First-principles data

cubic K (No. 229), (111) face, 12.0 Å film by GGA-PBE => theoretical band-gap energy 0.00 eV [experiment: bulk K (bcc, Im-3m): band gap 0 eV (a metal, no gap)]
hexagonal WSeTe (No. 186), nanosheet, 3 layers by r²SCAN => theoretical band-gap energy 0.24 eV
cubic AlSb, (110) face, 8.8 Å film by HSE => theoretical band-gap energy 1.38 eV [experiment: bulk AlSb (sphalerite, F-43m): band gap 1.6 eV (298 K)]
monoclinic GeSb2SeTe3 (No. 8), nanosheet, 2 layers by LDA => theoretical band-gap energy 0.00 eV
MoSTe, sheet by GGA-PBE => theoretical band-gap energy 1.02 eV
orthorhombic ZnSb (No. 61), (001) face, 4.0 Å film by HSE06@PBE => theoretical band-gap energy 1.28 eV [experiment: bulk ZnSb (Pbca): band gap 0.56 eV]
rhombohedral ordered ZnS0.5Te0.5 (No. 160), (11-20) face, 8.1 Å film by revTPSS => theoretical band-gap energy 2.09 eV [experiment: bulk ZnS0.5Te0.5 (alloy): band gap 2.36 eV]
rhombohedral ordered Li2S0.5Se0.5 (No. 166), (11-20) face, 4.2 Å film by HSE => theoretical band-gap energy 4.10 eV
ordered NbTe1.5S0.5, nanosheet by r²SCAN => theoretical band-gap energy 0.00 eV
Bi2Te3-type In2Te3 (R-3m), sheet, 3 layers by r2SCAN+D3(BJ) => theoretical band-gap energy 0.00 eV [experiment: bulk In2Te3 (α, F-43m): band gap 1.1 eV (298 K)]
hexagonal HfMnGe (No. 189), (10-10) face, 17.0 Å film by GGA-PBEsol => theoretical band-gap energy 0.00 eV
rhombohedral ordered Cd0.5Zn0.5Se (No. 160), (11-20) face, 4.1 Å film by HSE06@PBE => theoretical band-gap energy 3.05 eV [experiment: bulk Cd0.5Zn0.5Se (alloy, F-43m): band gap 2.1 eV (experimental value quoted from Adachi's 2009 compilation)]
monoclinic ordered GeSe0.5Te0.5 (No. 11), nanosheet, 1 layer by GLLB-SC => theoretical band-gap energy 1.77 eV
orthorhombic NbTi3Si4 (No. 47) by r²SCAN => theoretical band-gap energy 0.00 eV
rhombohedral ordered GaP0.5As0.5 (No. 160), (11-20) face, 7.8 Å film by LDA => theoretical band-gap energy 0.94 eV [experiment: bulk GaP0.5As0.5 (alloy, F-43m): band gap 2.0 eV (300 K)]
orthorhombic HfZr2N3 (No. 71) by GGA-PBEsol => theoretical band-gap energy 0.00 eV
monoclinic ordered Ge0.875Si0.125 (No. 12), (001) face, 8.0 Å film, hydrogen-capped by GGA-PBE => theoretical band-gap energy 1.01 eV
rhombohedral ordered FeTe0.75S1.25 (No. 146) by GGA-PBE (remark: doubtful: the gap is so narrow that the bands may be crossed or inverted) => theoretical band-gap energy 0.02 eV
orthorhombic LiCuS2 (No. 58) by HSEsol => theoretical band-gap energy 0.88 eV
orthorhombic ordered Ge0.5Si0.5O2 (No. 65), (010) face, 9.2 Å film by PBE0@PBE => theoretical band-gap energy 4.69 eV
tetragonal ordered In0.8Ga0.2Bi (No. 119), (100) face, 9.6 Å film by GGA-PBE (remark: doubtful: the gap is so narrow that the bands may be crossed or inverted) => theoretical band-gap energy 0.07 eV
tetragonal Hf5CN4 (No. 87) by r²SCAN => theoretical band-gap energy 0.00 eV
GaCo, (110) film, about 12 Å thick, with Ti for the outermost Ga by GGA-PBE => theoretical band-gap energy 0.00 eV
pyrite-type NiS2 (Pa-3) by LDA => theoretical band-gap energy 0.00 eV [experiment: band gap 0.3 eV (vaesite, 300 K, approximate value)]